| compound | space group | system | theory | remark | result | experiment |
|---|---|---|---|---|---|---|
| Hf3Ti4N7 | R-3m | at 8 GPa | SCAN | - | calculated bandgap 0.00 eV | - |
| NaNbO₂ | P3m1 | - | PBE | - | mass density 5.256 g/cm3; average nearest-neighbor distance ⟨dNN⟩ 2.173 Å | - |
| BaBPF₁₀ | P6̄2m | - | PBE | - | CBM effective mass 0.70 m_0 | - |
| Co₂NBr | P4̄m2 | - | PBEsol | - | enthalpy of formation 0.13 eV per atom | - |
| ordered Ga₀.₅Al₀.₅As | P3m1 | +4.5% (0001) biaxial strain, out-of-plane dimension fixed | PBEsol | doubtful: the gap is so narrow that the bands may be inverted | CBM effective mass 0.04 m_0 | - |
| Zn4S3Se | Pm | - | PBEsol | - | mean atomic volume 20.0 A^3/atom | - |
| Cd₄PTe₂Br | Pmm2 | - | PET-OMat-S+D3(BJ) (machine-learned potential) | - | enthalpy of formation -0.34 eV per atom | - |
| rutile HfO₂ | - | - | PBE | - | mean atomic volume 12.5 A^3/atom | HfO2 (P21/c): volume 11.53 Å³/atom (diffraction) |
| Ba2ZnMoO6 | Fm-3m | - | PBE | - | mean atomic volume 13.8 A^3/atom | - |
| SnCSi₂O₈ | P3m1 | external pressure of 3 GPa | PBEsol | - | volume change -2.052 % | - |
| NaTe₂O₆ | Fd3̄m | - | MACE-MPA-0 (machine-learned potential) | - | mean atomic volume 16.0 A^3/atom | - |
| NdOBr | Cmme | uniaxial strain ∥ [100]: +0.75% | PBEsol | - | lattice parameter a 5.614 Å; b 5.675 Å; unit-cell parameter c 7.406 Å; mass density 6.761 g/cm3; average nearest-neighbor distance ⟨dNN⟩ 2.601 Å; shortest O nearest-neighbour distance 2.315 Å | - |